crystal, symmetry, system, functional, result, lab value
BrClLuS₂Sc, No. 25, -, LDA, theoretical smallest direct gap 1.937 eV, -
ordered AlSb₀.₂₅P₀.₇₅, No. 4, in the Al₄SbAs₃ lattice, HSE06, theoretical smallest direct gap 1.009 eV, -
Cd2HgZnTe4, P3m1, -, r2SCAN+D3(BJ), theoretical smallest direct gap 0.660 eV, -
BSe, No. 164, -, HSE06, theoretical smallest direct gap 4.030 eV, -
AlCsS₂, No. 15, "ε_[010] = +2.4%, uniaxial", HSE06, theoretical smallest direct gap 4.382 eV, -
Sn3Pb5O12, P1, +0.5% biaxial strain in the (001) plane, r2SCAN+SOC, theoretical smallest direct gap 1.168 eV, -
N₃O₄Si₂Y₃, No. 119, in the La₃Si₂N₃O₄ lattice, HISS+SOC, theoretical smallest direct gap 3.865 eV, -
Ba₂InO₆Ta, No. 225, -, GW (G0W0 from HSE06), theoretical smallest direct gap 6.502 eV, -
CaGaInS₂Te₂, No. 1, -, HSE06, theoretical smallest direct gap 2.914 eV, -
AgCuSe₄SiZn, No. 82, -0.5% (100) biaxial strain, HSE12, "theoretical smallest direct gap 1.810 eV; energy relative to the unstrained cell 0.252 meV/atom; mean in-plane stress, positive in tension -0.355 GPa", -
CdSe, No. 160, -, HSE06, theoretical smallest direct gap 1.539 eV, "CdSe (wurtzite, P63mc): band gap 1.75 eV (300 K)"
S₂Zr, No. 166, -, DSH, theoretical smallest direct gap 2.747 eV, -
ordered Cd₀.₅Hg₀.₅Se, No. 160, -, TASK, theoretical smallest direct gap 0.463 eV, -
MgO, P42/mnm, -, BLYP+D3, theoretical smallest direct gap 3.454 eV, "MgO (rock salt, Fm-3m): band gap 7.83 eV"
Ta2O5, Pmmn, -3% uniaxial strain along [010], MN15, theoretical smallest direct gap 6.347 eV, "unstrained Ta2O5 (Amm2): band gap 4.0 eV (powder, diffuse reflectance)"
ordered Cd₀.₅Zn₀.₅Se₀.₅Te₀.₅, No. 25, "(001) biaxial strain, ε∥ = +3%, ε⊥ = 0", HSE06, theoretical smallest direct gap 1.320 eV, -
GeMoN₄Na₂, No. 82, "ε_[001] = +1.6%, uniaxial", optB88-vdW, theoretical smallest direct gap 1.841 eV, -
ordered Rb₀.₅Li₀.₅GaS₂, No. 82, +1% (100) biaxial strain, DD-RSH-CAM, theoretical smallest direct gap 4.286 eV, -
ordered AuIn₀.₅Al₀.₅Te₂, No. 82, -, HSE12+SOC, theoretical smallest direct gap 0.622 eV, -
CuGaSeTe, No. 24, +1.6% (100) biaxial strain, r²SCAN, theoretical smallest direct gap 0.414 eV, "CuGaSeTe (I-42d): band gap 1.5 eV (film, optical transmittance and reflectance)"
Ca₃Nb₂O₉Sr, No. 164, -, r2SCAN+rVV10, theoretical smallest direct gap 3.400 eV, -
LiNbO3-type ZnTiO3, R3c, +3% biaxial strain in the (0001) plane, rev-vdW-DF2, theoretical smallest direct gap 2.976 eV, unstrained ZnTiO3 (R-3): band gap 3.06 eV
AgScSe₂, No. 160, -, r²SCAN, theoretical smallest direct gap 1.842 eV, -
CdInPSe, No. 160, "ε_[0001] = -1.5%, uniaxial", HSE06, theoretical smallest direct gap 1.330 eV, -